trigonal CaZn2Sb2 (calcium zinc antimonide) (P-3m1), zinc-site indium, sublattice concentration 1/12 | DFT (r2SCAN) | density of states within about 0.4 eV of the Fermi energy: 0.118 states/eV per atom
monoclinic NaSbO2 (C2/c) | MACE-MPA-0 (machine-learned potential) | formation energy from the elements: -1.7 eV per atom
CdHgSTe (P3m1), (11-20) surface, 6.6 Å film | DFT (PBEsol) | surface energy per unit area: 0.2 J m-2
monoclinic HfSnO4 (hafnium tin oxide) (C2/m) | optB88-vdW | volume per atom: 14 Å^3/atom
monoclinic Pt3S2Se4 (C2/m), ultrathin sheet, 1 ML | PBE+D3(BJ) | mean NN distance: 2.450 Å | height difference Δz between the highest and lowest atoms: 2.700 Å | length of lattice vector a: 6.316 Å | lattice parameter b: 10.95 Å
TiVO4 (I-4m2) | DFT (PBE) | net magnetization: 0.2 μB/atom
Nb2CAs MAX phase (P63/mmc), neutral hydrogen in an interstitial position, supercell size: 32 atoms | DFT (PBEsol) | density of states within about 0.4 eV of the Fermi energy: 0.355 states/eV per atom
PbSnSe2 (R-3m), neutral Li interstitial, 28-atom cell | vdW-DF-cx | calculated HOMO-LUMO gap: 0.000 eV
trigonal Cu2GaAlO4 (copper gallium aluminum oxide) (P-3m1), (11-20) surface, 5.8 Å slab | SevenNet-l3i5 (machine-learned potential) | surface energy per unit area: 0.9 J m-2
tetragonal LiLaVO4 (lithium lanthanum vanadium oxide) (P4/nmm), (100) surface, 5.7 Å slab | DFT (r2SCAN) (remark: doubtful: it includes the strain energy of another functional's geometry) | surface energy per unit area: 1.0 J m-2
rhombohedral Li2TaNbO6 (lithium tantalum niobium oxide) (R3), neutral vacant niobium site, supercell size: 40 atoms | DFT (r2SCAN) | total magnetic moment per cell: 5 Bohr magnetons | maximum local spin moment: 0.875 Bohr magnetons
trigonal CdZnSSe (P3m1), selenium-site phosphorus (next to 3 Cd and 1 Zn), sublattice concentration 1/8 | hybrid DFT (HSE06) | calculated largest gap near EF: 1.308 eV | calculated HOMO-LUMO gap: 0.000 eV; vs experiment: Cd0.5Zn0.5S0.5Se0.5 (wurtzite, P63mc): band gap = 2.43 eV (film, 300 K, optical transmission)
orthorhombic BiSeI (Pnma) | hybrid DFT (HSE06) | calculated bandgap: 2.2 eV; vs experiment: optical gap = 1.32 eV (light polarised E perpendicular to c)
monoclinic ordered PtGe0.5Si0.5 (Pm) | DFT (r2SCAN) | length of lattice vector a: 8.315 Å | lattice parameter b: 3.647 Å | c-axis lattice parameter: 8.327 Å
cubic ordered Na0.25Li0.75I (Pm-3m) | LDA (VWN) (remark: doubtful) | hole eff. mass (directional harmonic avg.): 0.690 mₑ
(110) zincblende ZnS surface, 9.6 Å slab | MACE-MPA-0+D3(BJ) (machine-learned potential) | surface energy per unit area: 0.7 J m-2